orthorhombic Co2NiAl (space group Pmmm); DFT-LDA; total magnetic moment per atom: 0.60 Bohr magnetons per atom
monoclinic MnSe2O6 (space group P21/c); WC; total magnetic moment per atom: 0.33 Bohr magnetons per atom
tetragonal Mn3S2Se (space group I-4m2), spins ferromagnetic; DFT-LDA; total magnetic moment per atom: 2.38 Bohr magnetons per atom
monoclinic MgCd2CoO4 (space group Cm), -3% uniaxial strain along [001]; GGA-PBEsol; total magnetic moment per atom: 0.00 Bohr magnetons per atom
tetragonal perovskite SrRuO3 (space group I4/mcm), +1% uniaxial strain along [110]; GGA-PBE; total magnetic moment per atom: 0.38 Bohr magnetons per atom; vs observed: unstrained SrRuO3 (orthorhombic): saturation moment per atom 0.28 μB (low temperature)
Heusler Ni2MnGe (space group Fm-3m); r²SCAN; total magnetic moment per atom: 1.08 Bohr magnetons per atom
Heusler Ni2MnSn (space group Fm-3m); DFT-LDA; total magnetic moment per atom: 0.92 Bohr magnetons per atom; vs observed: saturation moment per atom 1.05 μB (L21, spontaneous magnetisation at 4.2 or 5 K)
MnBi2S4, free-standing 2D crystal; WC; total magnetic moment per atom: 0.71 Bohr magnetons per atom
cubic FePd (space group Pm-3m); PW91 (remark: not the ground state); total magnetic moment per atom: 1.69 Bohr magnetons per atom; vs observed: FePd (alloy, Fm-3m): saturation moment per atom 1.685 μB (magnetic induction)
hexagonal TiCo6Si6 (space group P6/mmm), on the lattice of TiCo6Ge6; GGA-PBEsol; total magnetic moment per atom: 0.03 Bohr magnetons per atom
tetragonal AgCoO2 (space group P4/mmm), at 16 GPa; GGA-PBE (remark: not the ground state); total magnetic moment per atom: 0.75 Bohr magnetons per atom
hexagonal Eu4Ag3InAs4 (space group P-6m2), at 1 GPa; RPBE; total magnetic moment per atom: 2.40 Bohr magnetons per atom
monoclinic Cr2VTe4 (space group C2/m), -3% biaxial strain in the (001) plane, other dimensions held; DFT-LDA; total magnetic moment per atom: 1.00 Bohr magnetons per atom
RbKFeF5 (space group C2/m); r²SCAN; total magnetic moment per atom: 0.00 Bohr magnetons per atom
orthorhombic Ti3Ru2Al3 (space group Pmm2); r²SCAN; total magnetic moment per atom: 0.21 Bohr magnetons per atom
trigonal CoCu (space group P-3m1); LAK; total magnetic moment per atom: 0.87 Bohr magnetons per atom